First-principles data

[r²SCAN] Rb2VBr2I4 (I4/mmm): magnetization M = 0.1 μB/atom
[PET-OMat-S (machine-learned potential)] β-MoNi4, +0.75% [110] uniaxial strain: volume per atom = 12 Å³/atom; vs measured: unstrained MoNi4 (I4/m): volume 11.66 Å³/atom (diffraction)
[PET-OMat-S+D3(BJ) (machine-learned potential)] C6H16CoN10O8 (P-1): volume per atom = 9 Å³/atom; vs measured: volume 8.76 Å³/atom (193 K, diffraction)
[PET-OMat-S (machine-learned potential)] Zr3Pt4Ge4 (Immm) (remark: without LO-TO splitting): highest Γ-point phonon frequency = 279 cm^-1
[LDA+U] Mg6MnO8 (Fm-3m): highest spin magnetic moment among all atomic sites = 2.838 Bohr magnetons
[PET-OMAD-S (machine-learned potential)] InMoN2 (R-3m): lowest Γ-point phonon frequency excluding acoustic modes (imaginary reported as negative) = -62.30 cm^-1
[r²SCAN] Sc3S (Cmcm), -1.5% [010] uniaxial strain: N(E) within ~0.2 eV of EF = 0.920 states/eV per atom, E(ε) − E(0) = 1.753 meV/atom, σ (uniaxial, tension positive) = -1.480 GPa
[DD-RSH-CAM] ε-indium sulphide: calculated electronic band gap = 1.5 eV; vs measured: In2S3 (β, I41/amd): band gap 2.0 eV
[PBEsol] In2CdTe2 (P21/m): volume per atom = 30 Å³/atom
[HSE06] Mn6SSeTe4 (P3m1): magnetization M = 2.5 μB/atom
[DD-RSH-CAM] carbon diselenide (P42/mnm): calculated minimum direct energy gap = 4.545 eV
[PBEsol] wolfram (Fd-3m), (001) biaxial strain, ε = +1.5%: N(E) within ~0.2 eV of EF = 1.306 states/eV per atom, E(ε) − E(0) = 3.389 meV/atom, direction-averaged in-plane stress σip (positive for tension) = 2.580 GPa
[PET-OMAD-S (machine-learned potential)] Au6InSn (P-6m2) (remark: without LO-TO splitting): highest Γ-point phonon frequency = 143 cm^-1
[PBEsol] Sc8Te3Se9 (C2), (010) biaxial strain, ε = +4.5%: E(ε) − E(0) = 27.23 meV/atom, direction-averaged in-plane stress σip (positive for tension) = 3.833 GPa
[MS0] NbWTa2Te8 (Pmm2) (remark: doubtful: it includes the strain energy of another functional's geometry): ΔHf = -0.3 eV/atom
[PBEsol] BaFe2N4O14 (C2/c): N(E) within ~0.4 eV of EF = 0.347 states/eV per atom, spin polarisation near the Fermi level = -27.48 %, highest spin magnetic moment among all atomic sites = 3.498 Bohr magnetons
[SevenNet-l3i5 (machine-learned potential)] TaCrIr6 (P4/mmm): volume per atom = 15 Å³/atom
[PBEsol] Au2SnSb (P4/mmm), -0.8% [110] uniaxial strain: N(E) within ~0.2 eV of EF = 0.434 states/eV per atom, Fermi-surface average of vF = 11.64 10⁵ m/s, E(ε) − E(0) = 0.850 meV/atom, σ (uniaxial, tension positive) = -1.520 GPa
[LDA] ZrNiGe (Pnma), +3% uniaxial strain along [100]: N(E) within ~0.4 eV of EF = 0.478 states/eV per atom
[LDA] C12H8Br2CuN4 (P-1): calculated electronic band gap = 0.4 eV
[r²SCAN] BiAsTe (Pnma): electron effective mass = 0.33 m_e
[AM05] VNi7 (P-6m2): N(E) within ~0.2 eV of EF = 1.546 states/eV per atom
[r2SCAN+SOC] Ta5C3Sb2 (R-3m) (remark: doubtful: it includes the strain energy of another functional's geometry): ΔHf = -0.4 eV/atom
[N12] Na2ScH5 (P4/mmm): volume per atom = 15 Å³/atom